DFT results

Formula & Symmetry & System & lab value & Functional & Atomic volume [A^3/atom] \\
\hline
ScLuO3 & R32 & - & - & MACE-MPA-0 (machine-learned potential) & 13 \\
HfZr2Ti3N6 & C2/m & ε_biax = -1% in the (001) plane & - & PET-OMat-S (machine-learned potential) & 11 \\
zinc-blende MnN & - & ε_biax = +1% in the (110) plane & - & GGA-PBEsol & 9 \\
TiTaAl4 & Imma & ε_biax = +0.8% in the (100) plane & - & SevenNet-0 (machine-learned potential) & 16 \\
CaBeO4 & P21/c & - & - & r2SCAN+D4 & 9 \\
rock-salt SiC & Fm-3m & - & SiC (R3m): volume = 10.36 Å³/atom (diffraction) & PET-OMAD-S (machine-learned potential) & 8 \\
Al7P2As5 & R3m & - & - & GFN1-xTB (tight binding) & 22 \\
TaNbO5 & P2/m & uniaxial strain ∥ [010]: -2.25% & - & GGA-PBEsol & 17 \\